First-principles data

Crystal & Space group & Case & Theory & Volume [Å³ per atom] & observed \\
\hline
SnSiS$_4$ & P2/m, #10 & - & PBE+D3(BJ) & 20.2 & - \\
GaAl$_3$N$_4$ & Cm, #8 & ε$_{biax}$ = +1.2% in the (001) plane & PET-OMat-S+D3(BJ) (machine-learned potential) & 10.8 & - \\
CdI2-type IrTe$_2$ & - & - & MACE-MPA-0 (machine-learned potential) & 25.4 & IrTe2 (C2): volume = 23.77 Å³/atom (100 K, diffraction) \\
ScB$_2$N$_3$ & R32, #155 & - & r2SCAN+rVV10 & 10.7 & - \\
PbSrTi$_2$O$_6$ & P4/mmm, #123 & - & MACE-MPA-0 (machine-learned potential) & 12.4 & - \\
NbNiV$_2$Si$_4$ & Pmm2, #25 & - & GGA-PBEsol & 13.1 & - \\
Cd$_2$Hg$_2$STe$_3$ & Pm, #6 & ε$_{biax}$ = -2.4% in the (100) plane & PW91 & 33.3 & - \\
fluorite-type LaH2 & Fm-3m & -0.75% uniaxial strain along [001] & GGA-PBEsol & 14.6 & unstrained LaH2 (Fm-3m): volume = 15.17 Å³/atom (diffraction) \\